Crystal, Space group, System, Method, Remark, Result, experiment
F₃LiV, P6₃/mmc, -, HSE06, not the ground state, largest local magnetic moment (spin contribution) 2.263 μB, -
Cu₂F₇InMn, Imma, -, PBE+U, -, largest local magnetic moment (spin contribution) 4.660 μB, -
CoCuMnO₄, Cmcm, -, r2SCAN, -, largest local magnetic moment (spin contribution) 3.410 μB, -
KO₁₂Sr₃V₄, P2, -, PBE+U, -, largest local magnetic moment (spin contribution) 1.010 μB, -
Mn₄Se₃Te, Pmm2, -3.6% uniaxial strain along [100], optB88-vdW+U, -, largest local magnetic moment (spin contribution) 4.420 μB, -
I₆MoRb₃, Fm-3m, at 15 GPa, PBEsol, -, largest local magnetic moment (spin contribution) 2.113 μB, -
LiBi5V4O18, Cm, -, r2SCAN, -, largest local magnetic moment (spin contribution) 0.000 μB, -
AgCoNiF6, P42nm, -, r2SCAN, -, largest local magnetic moment (spin contribution) 2.980 μB, -
MnPS₃ (manganese thiophosphate), C2/m, "+1.5% uniaxial strain along [010], other dimensions held", rev-vdW-DF2, -, largest local magnetic moment (spin contribution) 4.170 μB; strain energy E_s 1.241 meV atom⁻¹; uniaxial stress (tension positive) 1.469 GPa, "unstrained MnPS3 (monoclinic layered, antiferromagnetic, C2/m): ordered moment 4.43 μB (for Mn, neutron powder diffraction)"
orthorhombic FeSe, Cmme, -0.75% biaxial strain in the (001) plane, r2SCAN+rVV10, -, largest local magnetic moment (spin contribution) 2.859 μB, -
BiCo₄NaO₇, Cmc2₁, -, PBE+U, -, largest local magnetic moment (spin contribution) 2.650 μB, -
Ni₂O₉Ta₂V₂, P-3c1, -, PBE+U, -, largest local magnetic moment (spin contribution) 2.620 μB, -